{"formula": "Ti2IrPt intermetallic", "sg": "P4/mmm", "xc": "r2SCAN", "worst-axis ρ_0λ [×10⁻¹⁶ Ω m²]": 15.4}
{"formula": "beta-LiAlH4", "xc": "r2SCAN", "r²SCAN energy gap without spin-orbit interaction [eV]": 4.52}
{"formula": "Ca2CeZrAs4", "sg": "P2/m", "xc": "r2SCAN", "number of electrons in occupied 5d states per Ce atom": 2.3, "number of electrons in occupied 4f states per Ce atom": 1.0, "centre of gravity of the occupied Ce 4f states with respect to the top of the valence band [eV]": -0.79, "number of electrons in occupied 4d states per Zr atom": 2.7, "number of electrons in occupied 4s states per As atom": 1.6, "centre of gravity of the occupied As 4s states with respect to the top of the valence band [eV]": -9.93}
{"formula": "CsRb2Sb2Br9", "sg": "P-3m1", "xc": "r2SCAN+rVV10", "shortest Sb–Br bond length [angstrom]": 2.66, "shortest Rb–Br bond length [angstrom]": 3.83, "shortest Cs–Br bond length [angstrom]": 3.89}
{"formula": "C6H8GdNO9S", "sg": "P-1", "xc": "r2SCAN+rVV10", "site-resolved magnetic moment (Gd) [Bohr magnetons]": 6.89}
{"formula": "ScZrCoZn", "sg": "F-43m", "xc": "r2SCAN", "average Bader volume of Sc [Å3]": 11.2, "average Bader volume of Zr [Å3]": 16.1, "average Bader volume of Co [Å3]": 21.5, "average Bader volume of Zn [Å3]": 20.5}
{"formula": "TiNbWZn intermetallic", "sg": "P4mm", "xc": "r2SCAN", "formation energy [eV/atom]": -0.09}
{"formula": "vanadium rhenium oxide VRe2O9", "sg": "Cmc21", "xc": "r2SCAN+U+rVV10 shifted to the HSE06 gap", "photon energy at which the direct absorption coefficient reaches 1 μm⁻¹ [eV]": 3.27, "computed absorption edge offset above E_g [eV]": 0.00, "photon energy at which the direct absorption coefficient reaches 10 μm⁻¹ [eV]": 3.38, "α_dir(589 nm) [per μm]": 0.00, "ideal solar cell efficiency for a 0.5 μm thick absorber with direct absorption only [%]": 2.4}
{"formula": "hafnium rhodium selenide Hf6RhSe2", "sg": "P-62m", "xc": "r2SCAN", "average Bader volume of Hf [Å3]": 17.2, "average Bader volume of Rh [Å3]": 23.0, "average Bader volume of Se [Å3]": 23.4}
{"formula": "La5AuSn2 intermetallic", "sg": "Pbam", "xc": "r2SCAN", "electric field gradient V_zz at Sn [×10²¹ V/m²]": -4.74, "Sn-site field-gradient asymmetry parameter": 0.86}
{"formula": "Mg2ZrNi9 intermetallic", "sg": "R-3m", "xc": "r2SCAN", "spontaneous magnetization [T]": 0.20, "spin polarisation at the Fermi level [%]": -50}
{"formula": "Ni2IrPd", "sg": "Pmmm", "xc": "r2SCAN", "mean Ni spin moment together with the spin it induces in its surroundings [Bohr magnetons]": 1.05}
{"formula": "barium strontium cobalt oxide BaSrCo2O6", "sg": "P-6m2", "xc": "r2SCAN+U", "electric field gradient V_zz at Ba [×10²¹ V/m²]": 13.3, "Ba-site field-gradient asymmetry parameter": 0.23, "magnitude of the Ba quadrupole coupling constant [MHz]": 75.9, "highest pure quadrupole resonance frequency of barium [MHz]": 38.3, "electric field gradient V_zz at Sr [×10²¹ V/m²]": 5.83, "Sr-site field-gradient asymmetry parameter": 0.15}
{"formula": "Cs4BaSn3Se9", "sg": "R3", "xc": "r2SCAN+rVV10", "energy above hull (E_hull) [meV atom⁻¹]": 0.0, "cohesive energy E_c [eV/atom]": 3.52, "calculated density [g cm⁻³]": 4.69, "DFT+SOC formation energy [eV/atom]": -1.160}
{"formula": "BaCuAuSn2 intermetallic", "sg": "I-4m2", "xc": "r2SCAN", "L*": 76, "CIELAB red-green coordinate a*": -3, "colour coordinate b*": -3, "C*_ab": 4}
{"formula": "barium yttrium fluoride BaY2F8", "sg": "P4/mmm", "xc": "r2SCAN", "energy above hull (E_hull) [meV atom⁻¹]": 104, "cohesive energy E_c [eV/atom]": 5.90, "calculated density [g cm⁻³]": 4.23, "lab value": "BaY2F8 (monoclinic, C2/m): density = 4.97 g/cm³ (single crystal)"}
{"formula": "potassium titanium sulfide KTi5S8", "sg": "C2/m", "xc": "r2SCAN", "plasma energy [eV]": 1.13, "rms Fermi velocity ⟨v_F²⟩^(1/2) [×10⁵ m/s]": 1.71, "bulk resistivity × electron mean free path [×10⁻¹⁶ Ω m²]": 71.0, "smallest intraband plasma frequency [eV]": 0.81, "ω_p,max [eV]": 1.50, "ρ × λ (best axis) [×10⁻¹⁶ Ω m²]": 41.7}
{"formula": "Ag(BF4)3", "sg": "R3c", "xc": "r2SCAN", "average Bader volume of Ag [Å3]": 12.8, "average Bader volume of B [Å3]": 1.0, "average Bader volume of F [Å3]": 15.0}
{"formula": "Ba3Zn4Ga2", "sg": "C2/m", "xc": "r2SCAN", "ε″ (interband, 3 eV)": 7.2, "ε″ (interband, 5 eV)": 5.9}
{"formula": "sodium silver manganese chloride Na2Ag2MnCl6", "sg": "C2/m", "xc": "r2SCAN+U+rVV10", "electric field gradient V_zz at Mn [×10²¹ V/m²]": -1.99, "Mn-site field-gradient asymmetry parameter": 0.01, "magnitude of the Mn quadrupole coupling constant [MHz]": 15.9, "highest pure quadrupole resonance frequency of manganese [MHz]": 4.77}
{"formula": "indium uranium chloride In3UCl7", "sg": "Cm", "xc": "r2SCAN+U", "electron effective mass m* [m_e]": 6.20}
{"formula": "cesium potassium thallium chloride CsK3Tl2Cl6", "sg": "C2/m", "xc": "r2SCAN", "r²SCAN energy gap without spin-orbit interaction [eV]": 4.48}
{"formula": "scandium gallium antimonide Sc5Ga2Sb2", "sg": "Cmce", "xc": "r2SCAN", "volume [A^3/atom]": 22.2}
{"formula": "Ag2ZnGa", "sg": "Imm2", "xc": "r2SCAN", "electric field gradient V_zz at Ag [×10²¹ V/m²]": 1.21, "Ag-site field-gradient asymmetry parameter": 0.22, "electric field gradient V_zz at Zn [×10²¹ V/m²]": -3.38, "Zn-site field-gradient asymmetry parameter": 0.07, "magnitude of the Zn quadrupole coupling constant [MHz]": 9.97, "highest pure quadrupole resonance frequency of zinc [MHz]": 2.99}
{"formula": "TiPd5In2", "sg": "I4/mmm", "xc": "r2SCAN", "remark": "metallic, and in good metals electrons carry most of the heat", "ratio of bulk modulus to shear modulus": 2.68, "P-wave velocity V_P [km s⁻¹]": 4.76, "transverse speed of sound [km s⁻¹]": 2.38, "average sound speed v_avg [km s⁻¹]": 2.67, "θ_Debye [K]": 315, "minimal lattice thermal conductivity (k_min) [W/(m K)]": 0.83}
{"formula": "francium lithium bromide Fr2Li3Br5", "sg": "C2/m", "xc": "r2SCAN+rVV10", "splitting of the top two valence bands [eV]": 0.11}
{"formula": "SrYZn2 intermetallic", "sg": "P4/mmm", "xc": "r2SCAN", "worst-axis ρ_0λ [×10⁻¹⁶ Ω m²]": 47.0}
{"formula": "Fe4Co intermetallic", "sg": "I4/mmm", "xc": "r2SCAN", "volume [A^3/atom]": 11.5}
{"formula": "HfTiRh2 intermetallic", "sg": "P4/mmm", "xc": "r2SCAN", "intensity reflection coefficient at 450 nm [%]": 46, "intensity reflection coefficient at 550 nm [%]": 47, "intensity reflection coefficient at 633 nm [%]": 49, "intensity reflection coefficient at 650 nm [%]": 49}
{"formula": "C20H17NO8S2", "sg": "P1", "xc": "r2SCAN+rVV10", "volume [A^3/atom]": 10.3, "lab value": "volume = 11.26 Å³/atom (294 K, diffraction)"}
{"formula": "Mg4PdGa3 intermetallic", "sg": "P4/mmm", "xc": "r2SCAN", "DOS(E_F) [per eV per atom]": 0.34}
{"formula": "GeAt2", "sg": "R-3m", "xc": "r2SCAN+rVV10", "n-type DOS effective mass [m_e]": 0.22, "effective DOS N_c (T = 300 K) [per cm³]": 2.6e+18, "energy difference between the first and second conduction bands [eV]": 0.89, "hole effective mass m_h* [m_e]": 0.94, "valence-band density-of-states effective mass [m_e]": 2.5, "N_v at 300 K [per cm³]": 9.7e+19}